DFT results

crystal & symmetry & system & functional & remark & result & experiment \\
\hline
Lu2GaP3 & P-6m2 & - & r2SCAN meta-GGA & doubtful & electronic DOS in a window of about ±0.2 eV centered on the Fermi energy 0.206 states/eV per atom & - \\
Pt2 S3 Se3 Sn1 & P3m1 & [11$\bar{2}$0] axis strained uniaxially by +1.5% & PET-OMat-S+D3(BJ) (machine-learned potential) & doubtful: it relaxed to a cell whose proportions differ from the given one's by over 8% & V/N 20.2 Å3/atom & - \\
Nd1 O2 S1 Ti1 & P4/mmm & - & MACE-MPA-0 (machine-learned potential) & - & bulk modulus B$_0$ 144 GPa & - \\
InTe (indium telluride) & - & nanosheet & DFT (PBEsol) & without LO-TO splitting & highest Γ-point phonon frequency 206 cm-1 & - \\
Ag6 As1 O8 P1 & P23 & under 4 GPa & DFT (PBEsol) & doubtful & electronic DOS in a window of about ±0.4 eV centered on the Fermi energy 0.079 states/eV per atom & - \\
HfTaB$_2$ (hafnium tantalum boride) & P4/mmm & - & WC & - & ΔH$_f$ -0.56 eV atom⁻¹ & - \\
Ge1 O8 Si3 & C2 & [010] axis strained uniaxially by -1.6% & rigid-ion Morse (force field) & - & V/N 14.2 Å3/atom & - \\
As1 In2 P1 & P$\bar{4}$m2 & - & DFT (PBEsol) & - & lowest ω$_{opt}$(Γ) (< 0 if imaginary) 58.48 cm-1 & - \\
Pb7Bi4Se13 & C2/m & +1% uniaxial strain along [100] & r²SCAN+rVV10 & - & m$_e$* 0.16 m_0 & - \\
AlBNAs & R3m & - & DFT-LDA & doubtful: it includes the strain energy of another functional's geometry & ΔH$_f$ -0.39 eV atom⁻¹ & - \\
WMoS2Te2 & P-6m2 & -1.6% biaxial strain in the (0001) plane & r²SCAN+rVV10 & - & energy relative to the unstrained structure 7.354 meV atom⁻¹; average of the two in-plane principal stresses (tension taken as positive) -3.639 GPa & - \\
InAlN$_2$ (indium aluminum nitride) & P3m1 & [0001] axis strained uniaxially by +1% & DFT (PBE) & - & lowest ω$_{opt}$(Γ) (< 0 if imaginary) 143.3 cm-1 & - \\
spinel NiIn$_2$S$_4$ & - & [111] axis strained uniaxially by -2.25% & DFT (PBE) & - & theoretical energy gap 0.00 eV & - \\
β-NiMn & - & - & DFT-LDA & - & electronic DOS in a window of about ±0.2 eV centered on the Fermi energy 0.921 states/eV per atom; mean Fermi speed 3.194 10⁵ m/s; spin polarization near the Fermi level -45.53 %; maximum atom-resolved spin moment 3.178 μ_B & - \\
Ga$_3$AlN$_4$ (gallium aluminum nitride) & P3m1 & +1.2% isotropic strain within the (10$\bar{1}$0) plane & GFN1-xTB (tight binding) & - & V/N 13.0 Å3/atom & - \\
In4 S1 Se2 Te1 & P3m1 & - & PBE+D3(BJ) & - & V/N 30.3 Å3/atom & - \\
Mn-Fe-Co-Pt compound MnFeCoPt & Pmm2 & - & RPBE & - & electronic DOS in a window of about ±0.4 eV centered on the Fermi energy 1.002 states/eV per atom; maximum atom-resolved spin moment 2.869 μ_B & - \\
Pb3ZrTi2O9 & Pm & +1.6% biaxial strain in the (010) plane, other dimensions held & DFT (PBE) & doubtful & hole conductivity effective mass (directional harmonic mean) 0.657 m_0 & - \\
Li$_2$VSe$_2$ (lithium vanadium selenide) & P$\bar{4}$m2 & - & PET-OMat-S (machine-learned potential) & without LO-TO splitting & highest Γ-point phonon frequency 366 cm-1 & - \\
Mn$_2$SnTiO$_6$ (manganese tin titanium oxide) & R3 & - & SevenNet-0 (machine-learned potential) & - & modulus of rigidity (Hill average) 44.01 GPa; Hill-averaged Young's modulus 119.5 GPa; C11 232.7 GPa; C12 129.4 GPa; C13 93.22 GPa; C33 179.6 GPa & - \\
VN (vanadium nitride) & P6$_3$mc & - & DFT (PBE) & - & electronic DOS in a window of about ±0.2 eV centered on the Fermi energy 0.505 states/eV per atom; mean Fermi speed 2.232 10⁵ m/s; relative energy E$_{rel}$ vs. the WC-type polymorph 353.8 meV atom⁻¹ & - \\
AgRhPtBi & F-43m & - & MACE-MPA-0 (machine-learned potential) & - & lowest ω$_{opt}$(Γ) (< 0 if imaginary) 80.41 cm-1 & - \\
Ge2 S1 Se3 Sn2 & - & nanosheet, in-plane ε$_{xx}$ = ε$_{yy}$ = +0.5% & GLLB-SC & - & theoretical energy gap 1.67 eV & - \\
HfWSi (hafnium tungsten silicide) & P3m1 & - & PET-OMat-S (machine-learned potential) & - & ΔH$_f$ 0.04 eV atom⁻¹ & - \\
face-centered cubic Hf & - & - & DFT (PBEsol) & - & Debye temperature from elastic constants 222.3 K & Hf (phase not stated): Debye temperature = 252 K (mostly from low-temperature calorimetry) \\
CoNiB (cobalt nickel boride) & Fmmm & -2.4% isotropic strain within the (100) plane & SevenNet-0 (machine-learned potential) & - & V/N 8.6 Å3/atom & - \\
CdHgZnS$_3$ (cadmium mercury zinc sulfide) & Cm & - & PET-OMAD-S (machine-learned potential) & - & ΔH$_f$ -0.54 eV atom⁻¹ & - \\
CuSn2ZnO4 & P4mm & at 6 GPa & r²SCAN+rVV10 & - & electronic DOS in a window of about ±0.2 eV centered on the Fermi energy 0.200 states/eV per atom & - \\
orthorhombic MgGeN$_2$ & Pna2$_1$ & -3% biaxial (001) strain at constant perpendicular cell length & HSE06@PBE & - & theoretical E$_g$ (direct) 4.784 eV & MgGeN2 (Pna21): band gap = 4.28 eV (film, optical transmittance) \\
B1 InN & - & - & DFT (PBE) & - & V/N 13.2 Å3/atom & InN (P63mc): volume = 15.39 Å³/atom (diffraction) \\
Ti-Co-Al compound TiCo$_2$Al$_2$ & I4/mmm & -1% isotropic strain within the (001) plane & DFT (PBE) & - & theoretical energy gap 0.00 eV & - \\
Sn4C9Si3 & P3m1 & +0.8% biaxial strain in the (0001) plane & rVV10 & - & ε$_{zz}$ (z normal to the (0001) plane) -0.121 % & - \\